Calculations on higher manganese silicide Mn4Si7 (-1.6% uniaxial strain along [001]) with HSE06 yield a computed E_g of 1.5 eV. In the lab, unstrained Mn4Si7 (P-4c2) shows a band gap of 0.6 eV (from intrinsic conduction above 500 C, compositions MnSi1.73 to MnSi1.75).
Calculations on HfTiNbSn (P4mm) (+0.8% biaxial strain in the (001) plane) with TASK yield a computed E_g of 0.0 eV.
With MS-PBEl, we obtain for MgZr6Al (Cmmm) (P4/mmm order) a computed E_g of 0.0 eV.
Calculations on CoNiSi2 (P21) (on the lattice of CoPtSi2) with WC yield a computed E_g of 0.0 eV.
Calculations on Mo5Al2C2N (R-3m) (at 10 GPa) with PBEsol yield a computed E_g of 0.0 eV.
Calculations on IrPTe (P2_1/c) with HSE06 yield a computed E_g of 1.3 eV.
Calculations on In2Ga2SbTe3 (Imm2) with HSE06 yield a computed E_g of 0.0 eV.
With DSH, we obtain for Al7P6Sb (Cm) (+0.75% uniaxial strain along [010]) a computed E_g of 1.4 eV.
With PBEsol, we obtain for Sr2Ca2Sb2S (I4/mmm) (on the lattice of Sr2Ca2Sb2Se) a computed E_g of 0.7 eV.
With r²SCAN, we obtain for AlMo3 (Immm) a computed E_g of 0.0 eV. When AlMo3 (A15, Pm-3n) is measured, the band gap is 0 eV (a metal, no gap).
Calculations on Co6IrPt (P4/mmm) with LDA yield a computed E_g of 0.0 eV.
With r²SCAN, we obtain for YRh2P2 (P4/nmm) a computed E_g of 0.0 eV.
Calculations on MgZrIrIn (F-43m) with r²SCAN yield a computed E_g of 0.9 eV.
With HISS+SOC, we obtain for Ta4Ga3Al (Pmm2) (+1.5% uniaxial strain along [001], other dimensions held) a computed E_g of 0.0 eV.
With LDA, we obtain for ZrNiSi3 (Cmmm) a computed E_g of 0.0 eV.
With BEEF-vdW, we obtain for C6Br8O4 (P-1) (at 3 GPa) a computed E_g of 1.9 eV.
With HSE06, we obtain for CoPtNi3Al3 (Amm2) (+1% biaxial strain in the (010) plane) a computed E_g of 0.0 eV.
Calculations on VCu (P4/mmm) with M11-L yield a computed E_g of 0.0 eV.
With HSE06, we obtain for Pd2Pt13 (P-1) a computed E_g of 0.0 eV.
Calculations on Sr2Ni4Mg3Zn3 (P6/mmm) with HSE06 yield a computed E_g of 0.0 eV.
Calculations on AuO2F (C222_1) with HSEsol yield a computed E_g of 1.8 eV.
With B1WC, we obtain for Sc2S2Se (R3m) a computed E_g of 2.1 eV.
Calculations on PNO2H6 (C2/m) with rev-vdW-DF2 yield a computed E_g of 0.0 eV.
Calculations on lead molybdate (I4_1/a) (at 16 GPa) with LDA yield a computed E_g of 1.6 eV.
With PBEsol, we obtain for Ca2ZrTiO6 (P4/mmm) a computed E_g of 1.6 eV.
With HSE06, we obtain for hexagonal diamond silicon (P6_3/mmc) (-2.4% biaxial strain in the (11-20) plane) a computed E_g of 0.4 eV. Measurements on unstrained Si (4-layer polytype, P63/mmc) find a band gap of 1.2 eV (optical transmission).
With M06-SX, we obtain for Pt3TeS3Se2 (P3m1) (-3% biaxial strain in the (0001) plane) (remark: doubtful) a computed E_g of 0.6 eV.
Calculations on TaNi4Al5 (P4/mmm) (+1.5% biaxial strain in the (001) plane) with r²SCAN yield a computed E_g of 0.0 eV.
Calculations on CaLaAuZn (F-43m) with HSE06 yield a computed E_g of 0.0 eV.
Calculations on La8As2Te4SeS (C2/m) with HSE06 yield a computed E_g of 0.0 eV.
Calculations on Ru2B3 (P6_3/mmc) (+3.38% shear strain between [11-20] and [0001]) with revTPSS yield a computed E_g of 0.0 eV.
With rev-vdW-DF2, we obtain for Zr3Rh2PdAlIn2 (Amm2) a computed E_g of 0.0 eV.